{"compound": "LiAlO₂", "space_group": "No. 166", "method": "DFT-HSE06", "calculated E_gap [eV]": 5.47}
{"compound": "MgCdSSe", "space_group": "No. 160", "method": "revPBE", "calculated E_gap [eV]": 0.89}
{"compound": "cubic perovskite MgSnO₃", "method": "DFT-PBEsol", "calculated E_gap [eV]": 0.95, "measured": "MgSnO3 (phase not stated): optical gap 3.38 eV (film, direct allowed, spray-deposited from 1:1 Mg:Sn solution, annealed at 500 C, Tauc plot)"}
{"compound": "YBO₃", "space_group": "No. 221", "method": "SCAN", "calculated E_gap [eV]": 3.38}
{"compound": "SnGeS₂Se₂", "system": "two-dimensional crystal", "method": "HSE06@PBE", "calculated E_gap [eV]": 0.83}
{"compound": "wurtzite CdTe", "space_group": "No. 186", "method": "DFT-HSE06", "calculated E_gap [eV]": 1.58, "measured": "CdTe (P63mc): band gap 1.47 eV (film, UV-Vis absorption)"}
{"compound": "AlB2N3", "space_group": "C2/m", "system": "at 2 GPa", "method": "HSE06@PBE", "calculated E_gap [eV]": 4.25}
{"compound": "TiMo₂", "space_group": "No. 69", "system": "+1.5% biaxial strain in (010), no Poisson relaxation", "method": "DFT-PBE", "calculated E_gap [eV]": 0.00}
{"compound": "PbTiO3", "space_group": "I4/mcm", "method": "PBE0", "calculated E_gap [eV]": 3.64}
{"compound": "MgZnO₂", "space_group": "No. 8", "system": "Cm ordering, 56% unlike pairs", "method": "PBE+D3(BJ)", "calculated E_gap [eV]": 2.01, "measured": "Mg0.5Zn0.5O (alloy): band gap 4.5 eV (film)"}
{"compound": "tetragonal SrSnO₃", "method": "r²SCAN+D3(BJ)", "calculated E_gap [eV]": 2.51, "measured": "SrSnO3 (Pnma): band gap 4.1 eV"}
{"compound": "As₂S₃", "system": "two-dimensional crystal", "method": "DFT-PBEsol", "calculated E_gap [eV]": 1.96}